Computed values

| Crystal | Symmetry | Case | Theory | Remark | Result | experiment |
|---|---|---|---|---|---|---|
| orthorhombic HfTaNb2C4 | Cmmm, no. 65 | - | DFT-r2SCAN | - | DOS within ~0.2 eV of EF 0.311 states/eV per atom | - |
| CSi3 | P-3m1 | - | SCAN | - | DOS within ~0.2 eV of EF 0.146 states/eV per atom | - |
| cubic Ba2OsAlSe6 | Fm-3m, no. 225 | - | TPSS | - | DOS within ~0.2 eV of EF 1.032 states/eV per atom | - |
| 1T-FeCl2 | P-3m1 | - | DFT (LDA) | - | DOS within ~0.2 eV of EF 0.820 states/eV per atom; ⟨vF⟩ 1.398 10⁵ m/s; spin polarisation in the vicinity of the Fermi level -100 %; largest atomic spin magnetic moment 3.439 μB | FeCl2 (hexagonal, R-3m): ordered moment 4.4 μB (for Fe, neutron diffraction) |
| monoclinic Hf2TiIrSi4 | Pm, no. 6 | -2.25% uniaxial strain along [010], other dimensions held | DFT-PBEsol | - | DOS within ~0.2 eV of EF 0.417 states/eV per atom; energy difference ΔE with respect to the unstrained lattice 6.979 meV atom⁻¹; applied uniaxial stress (σ > 0 for tension) -6.547 GPa | - |
| tetragonal Ag2CuAl | I-4m2, no. 119 | - | DFT-PBE | - | DOS within ~0.2 eV of EF 0.318 states/eV per atom; ⟨vF⟩ 10.08 10⁵ m/s | - |
| cubic Co | Im-3m, no. 229 | - | DFT (LDA) | - | DOS within ~0.2 eV of EF 1.565 states/eV per atom; ⟨vF⟩ 2.963 10⁵ m/s; spin polarisation in the vicinity of the Fermi level -81.31 %; largest atomic spin magnetic moment 1.724 μB | Co (Im-3m): ordered moment 1.7 μB (film, for Co) |
| trigonal Cd3SeTe2 | P-3m1, no. 164 | at 3 GPa | DFT-PBE | doubtful | DOS within ~0.2 eV of EF 0.336 states/eV per atom | - |
| orthorhombic BaSrCu2O4 | Amm2, no. 38 | +1.6% uniaxial strain along [100] | DFT-PBE | - | DOS within ~0.2 eV of EF 0.184 states/eV per atom; energy difference ΔE with respect to the unstrained lattice 1.290 meV atom⁻¹; applied uniaxial stress (σ > 0 for tension) 2.023 GPa | - |
| CSi7 | Pm | - | DFT-r2SCAN | - | DOS within ~0.2 eV of EF 0.053 states/eV per atom; isotropic shear modulus μ (Hill approximation) 76.70 GPa; E_Hill 186.2 GPa; Poisson's ratio (Hill) 0.214; HV (empirical estimate) 11.58 GPa; longitudinal sound velocity vl (polycrystalline) 9.183 km s⁻¹ | - |
| tetragonal BaCaNb2O6 | P4/mmm, no. 123 | -1% biaxial strain in the (001) plane | WC | - | DOS within ~0.2 eV of EF 0.242 states/eV per atom | - |
| tetragonal CaCu2Si2 | I4/mmm, no. 139 | at 4 GPa | DFT-PBE | - | DOS within ~0.2 eV of EF 0.293 states/eV per atom | - |
| orthorhombic Ba3Al2Sn2 | Immm, no. 71 | +2.4% biaxial strain in the (001) plane, other dimensions held | DFT-PBEsol | - | DOS within ~0.2 eV of EF 0.381 states/eV per atom; energy difference ΔE with respect to the unstrained lattice 9.465 meV atom⁻¹; mean in-plane normal stress in the tension-positive convention 1.811 GPa | - |
| cubic perovskite BaIrO3 | - | - | LDA+SOC | - | DOS within ~0.2 eV of EF 0.644 states/eV per atom | - |
| GeGaSbS4 | I-4m2 | - | RPBE | - | DOS within ~0.2 eV of EF 0.121 states/eV per atom | - |
| trigonal TaSnSi | P3212, no. 153 | - | DFT-PBEsol | - | DOS within ~0.2 eV of EF 0.427 states/eV per atom | - |